L21 Co2TiSn by PBE -> ρ 8.36 g/cm³, ΔE vs. competing phases -22 meV per atom, cohesive energy 4.99 eV per atom, electronic DOS g(E_F) 0.26 per eV per atom; vs expt.: density = 8.49 g/cm³ (AlCu2Mn type, X-ray density)
Lu2NBr2 (P-3m1) by r2SCAN+rVV10 -> ΔH_f -1.95 eV per atom
TiRhZnAl (F-43m) by r2SCANh -> net magnetization 0.00 Bohr magnetons per atom
Lu3AlO6 (R-3) by PBEsol -> cell volume per atom 12.3 Å3/atom
AgFe3Se5 (Cm) by r2SCAN -> ρ 5.06 g/cm³, cohesive energy 3.57 eV per atom
U2NiP (Pnma) by r2SCAN -> max. atomic moment 2.22 Bohr magnetons, μ_0M 0.00 T, absolute DOS spin polarization at E_F 0.0 %, energy gain of the FM state over the most stable alternative spin configuration -35 meV per magnetic atom
LiLuCdWO6 (R3) by r2SCAN -> ρ 7.81 g/cm³, ΔE vs. competing phases 58 meV per atom, cohesive energy 5.72 eV per atom
Hf3CuAu2In3 (P-4m2) by r2SCAN -> cell volume per atom 21.3 Å3/atom
TiMo2C2 (Pnma) by PBEsol -> ρ 7.73 g/cm³, electronic DOS g(E_F) 0.47 per eV per atom
trinickel tetrasulfide (Fd-3m) by r2SCAN -> ρ 4.84 g/cm³, ΔE vs. competing phases -23 meV per atom, cohesive energy 4.17 eV per atom, electronic DOS g(E_F) 0.41 per eV per atom; vs expt.: density = 4.81 g/cm³
Li6SiCl2 (Immm) by r2SCAN -> net magnetization 0.00 Bohr magnetons per atom
Ni2F5 (C2/c) by r2SCAN+U -> ΔH_f -1.98 eV per atom
Ba3(CN2)2Te (P-3m1) by HSE06, on r2SCAN's cells -> rate of change of the HSE06 band gap with pressure -39.0 meV per GPa
Na2MnCl6 (P2_1/c) by a test of r2SCAN+U's magnetic order (no splitting calculated) -> HSE06-calculated average altermagnetic (AM) splitting of opposite-spin bands 0.000 eV
Mn3GaC (Pm-3m) by r2SCAN -> ρ 6.50 g/cm³, ΔE vs. competing phases -8 meV per atom, cohesive energy 4.19 eV per atom, electronic DOS g(E_F) 0.46 per eV per atom
BaMn2GeTe (I4mm) by HSE06 -> calculated smallest direct gap 0.61 eV
PrAgBi2 (P4/nmm) by r2SCAN -> ρ 9.93 g/cm³, ΔE vs. competing phases -10 meV per atom, electronic DOS g(E_F) 0.33 per eV per atom
LaMgNi4H7 (F-43m) by r2SCAN -> ΔH_f -0.27 eV per atom
Cs2MnTeO6 (Imm2) by r2SCAN+U -> ρ 4.83 g/cm³, ΔE vs. competing phases 41 meV per atom
Sr3Mn2ZnP4 (P3m1) by r2SCAN+rVV10 -> ΔH_f -0.95 eV per atom
MgNiFe2O6 (R-3) by r2SCAN+rVV10 -> ρ 5.05 g/cm³, ΔE vs. competing phases 14 meV per atom, cohesive energy 5.12 eV per atom
UOs2 (P6_3/mmc) by r2SCAN -> cell volume per atom 17.7 Å3/atom; vs expt.: UOs2 (Fd-3m): volume = 17.68 Å³/atom (diffraction)
PN2H (C2) by PBE -> calculated energy gap 4.18 eV
BaSn2Br6 (P-31m) by HSEsol -> calculated energy gap 3.27 eV
ordered K0.2Li0.8Br (P2_1) by r2SCAN -> net magnetization 0.00 Bohr magnetons per atom
CrSiP2N6 (C2/c) by r2SCAN -> ΔH_f -0.63 eV per atom
Cs2MgMnF6 (P6_3mc) by r2SCAN+U -> cell volume per atom 16.5 Å3/atom
hollandite-type manganese(IV) oxide, transition: Néel by r2SCAN+U fit to orders, Monte Carlo -> Néel point from a spin-model fit to magnetic orders 106 K; vs expt.: Néel temperature = 24.5 K (α, bulk)
LiIrP2 (P6_3/mmc) by r2SCAN -> ρ 7.85 g/cm³, ΔE vs. competing phases 211 meV per atom, cohesive energy 4.51 eV per atom
AuCrTe2 (R-3m) by r2SCAN -> cell volume per atom 28.4 Å3/atom
Fe4Co2Ni2C (I4/mmm) by r2SCAN -> ΔH_f 0.03 eV per atom
MnN4H8Cl2 (C2/m) by r2SCAN+rVV10 -> cell volume per atom 9.6 Å3/atom; vs expt.: volume = 10.02 Å³/atom (diffraction)